Computed values

Within HISS, Na2Ga2OSe3 (space group C2, No. 5) (remark: without LO-TO splitting) is found to have a top optical phonon of 662 cm-1. Within r2SCAN+SOC, Mo2Ge3 (space group I4/mmm, No. 139) is found to have a volume of 15 Å³/atom. Within DFT-r2SCAN, Ca4H5F3 (space group P-43m, No. 215) is found to have a mean electron mass of 1.35 m_e. HfZrPt2Ga4 (space group Amm2) was studied in MACE-MPA-0 (machine-learned potential), where its volume equals 17 Å³/atom. BeZn4Se5 (space group I-4m2, No. 119) was studied in SOGGA, where its energy of formation equals -0.6 eV/atom. Co2AlSi2 (space group P-3m1, No. 164) was studied in MACE-MPA-0 (machine-learned potential), where its energy of formation equals -0.5 eV/atom. CsMg2Cl5 (space group C2, No. 5) was studied in DFT-HSE06, where its mean electron mass equals 0.45 m_e. Within DFT-r2SCAN, BeZn3Te4 (space group P-43m, No. 215) (+1.5% biaxial strain in the (111) plane) is found to have a lattice constant a of 6.045 Å, a density of 5.380 g/cm³, a mean distance to the nearest neighbour of 2.554 Å, a shortest distance from Zn to its first shell of neighbours of 2.641 Å, a longest distance from Zn to its first shell of neighbours of 2.663 Å and a strain normal to the (111) plane of -0.791 %. ScTlSSe (space group P-6m2, No. 187) was studied in optB88-vdW, where its hole mass (harmonic mean over directions) equals 0.309 m_e. ScAl3Ir4 (space group Im-3m) was studied in DFT-PBEsol, where its density of states within about 0.4 eV of the Fermi level equals 0.238 states/eV per atom, its shear modulus (Hill average) equals 114.5 GPa, its Young's modulus (Hill average) equals 294.5 GPa, its highest zone-centre vibration of the computed cell equals 351.8 cm⁻¹, its energy of mixing from ScIr and AlIr in the Pm-3m structure equals 2.111 meV/atom and its Poisson's ratio (Hill average) equals 0.286. Within DFT-PBEsol, Zr2CAs (space group P63/mmc) (remark: without LO-TO splitting) is found to have a top optical phonon of 511 cm-1. Ca2Ga2Se5 (space group P-3m1, No. 164) was studied in rev-vdW-DF2, where its volume equals 26 Å³/atom. Within DFT-PBEsol, NiAuIn (space group Imma) (+3% uniaxial strain along [010], other dimensions held) (remark: without LO-TO splitting) is found to have a top optical phonon of 237 cm-1. Within DFT-PBEsol, BaPdP (space group P63/mmc) (remark: doubtful) is found to have a resistivity times mean free path, ρλ (along c) of 72.40 10⁻¹⁶ Ω m². Within PET-MAD-S 1.6 (machine-learned potential), LuTaO4 (space group P2/c, No. 13) (+1.6% uniaxial strain along [010]) is found to have a volume of 12 Å³/atom. As measured, unstrained LuTaO4 (P2/c) has a volume of 11.92 Å³/atom (diffraction). Fr2AsCl5 (space group I4mm, No. 107) (+1.5% biaxial strain in the (001) plane) was studied in DFT-r2SCAN, where its energy relative to the unstrained cell equals 0.691 meV/atom and its mean in-plane stress, positive in tension equals 0.199 GPa. CaPt2B2C (space group I4/mmm) (on the lattice of SrPt2B2C) was studied in DFT-PBEsol, where its resistivity times mean free path, ρλ (along c) equals 27.14 10⁻¹⁶ Ω m². Zn7S2Se2Te3 (space group R3m, No. 160) was studied in HISS+SOC, where its computed band gap equals 1.4 eV. Within TASK, MgSc2SnN4 (space group I-42m, No. 121) is found to have a computed smallest direct gap of 3.733 eV. Within r2SCANh, Cu3Sc3SiSe8 (space group P-4, No. 81) (-3.6% biaxial strain in the (001) plane) is found to have a computed band gap of 2.1 eV. KGaGeSeS3 (space group P1, No. 1) was studied in DFT-r2SCAN, where its density equals 3.142 g/cm³, its mean distance to the nearest neighbour equals 2.382 Å, its lattice constant a equals 6.255 Å, its lattice constant b equals 6.319 Å, its lattice constant c equals 6.350 Å and its mean distance from S to its 2 nearest neighbours equals 2.265 Å. Pd2NiSi6 (space group P-3m1, No. 164) was studied in DFT-PBEsol, where its volume equals 15 Å³/atom. Within DFT (LDA), CrMn2Ni (space group Fm-3m, No. 225) (remark: doubtful) is found to have a volume of 11 Å³/atom. Na2LiInBr6 (space group R3) was studied in DFT-PBEsol (remark: doubtful), where its hole mass (harmonic mean over directions) equals 1.518 m_e. Within DFT-HSE06, TiMnCoSn (space group F-43m) (+3% biaxial strain in the (001) plane) (remark: doubtful) is found to have a computed smallest direct gap of 1.168 eV. Ba3SnS4 (space group Pmm2, No. 25) (at 6 GPa) was studied in DFT-r2SCAN, where its computed smallest direct gap equals 1.444 eV. calcite-type InBO3 (space group R-3c, No. 167) was studied in MS1, where its volume equals 11 Å³/atom. In experiments on InBO3 (R-3c), the volume is 10.36 Å³/atom (296 K, diffraction). Cs2ThBr2I4 (space group C2/m) was studied in DFT-PBEsol, where its computed band gap equals 3.2 eV. MgPb5SSe5 (space group P2/m) (+4.5% biaxial strain in the (001) plane) was studied in DFT-HSE06, where its computed band gap equals 0.7 eV. Within DFT-r2SCAN, TaCrSiC3 (space group P3m1, No. 156) (on the lattice of TaMoSiC3) (remark: without LO-TO splitting) is found to have a top optical phonon of 738 cm-1. MnIr (space group Pmma, No. 51) was studied in optPBE-vdW, where its net moment equals 0.0 μB/atom. Within DFT-PBEsol, Cs2CaTe2 (space group Ibam, No. 72) is found to have a hole mass (harmonic mean over directions) of 0.990 m_e, a shear modulus (Hill average) of 4.40 GPa, a Young's modulus (Hill average) of 11.96 GPa, a Poisson's ratio (Hill average) of 0.358 and a longitudinal speed of sound in a polycrystal of 2.270 km/s.